According to r2SCAN with spin–orbit coupling, C4H7I2NS2 [Cc] has a r2SCAN+SOC band gap of 2.26 eV.
According to r2SCAN with spin–orbit coupling, PdNa₂Cl₆ [P2₁/c] has a r2SCAN+SOC band gap of 1.77 eV.
According to r2SCAN with spin–orbit coupling, C2H9B3Cl2N4 [P-1] has a r2SCAN+SOC band gap of 4.55 eV.
At the r2SCAN with spin–orbit coupling level, AgNaKSb [P2₁/m] shows a r2SCAN+SOC band gap of 1.07 eV.
According to r2SCAN with spin–orbit coupling, IrRh₂Rb₃Se₆ [C2/m] has a r2SCAN+SOC band gap of 1.01 eV.
According to r2SCAN with spin–orbit coupling, PbCd(SeO4)2 [R-3] has a r2SCAN+SOC band gap of 3.73 eV.
According to r2SCAN with spin–orbit coupling, PaIrSn [F-43m] has a r2SCAN+SOC band gap of 0.07 eV.
According to r2SCAN with spin–orbit coupling, VCsO₃ [Pbcm] has a r2SCAN+SOC band gap of 3.48 eV. When it is measured, the optical gap is 3.4 eV (absorption edge, approximate).
At the r2SCAN with spin–orbit coupling level, In₄KBr₅ [I4/m] shows a r2SCAN+SOC band gap of 1.83 eV.
At the r2SCAN with spin–orbit coupling level, CsRb2InI4 [P2/m] shows a r2SCAN+SOC band gap of 3.23 eV.
At the r2SCAN with spin–orbit coupling level, cubic perovskite BaLiF₃ shows a r2SCAN+SOC band gap of 7.36 eV. In experiments on it, the optical gap is 10.08 eV (single crystal, VUV absorption edge).
According to r2SCAN with spin–orbit coupling, SrHg4F10 [I4/m] has a r2SCAN+SOC band gap of 1.81 eV.